First-principles data

monoclinic In₃GaSe₄ (Pm) | MACE-MPA-0+D3(BJ) (machine-learned potential) | frequency of the lowest Γ-point optical mode (negative values denote imaginary frequencies) 45.90 cm-1
rhombohedral GaAlO₃ (R32) | DFT-LDA | calculated largest eigenvalue gap in the neighborhood of the Fermi level 3.684 eV | calculated highest occupied to lowest unoccupied eigenvalue gap 3.684 eV [observed: GaAlO3 (alloy, R-3c): band gap 6.45 eV (film, XPS energy-loss onset)]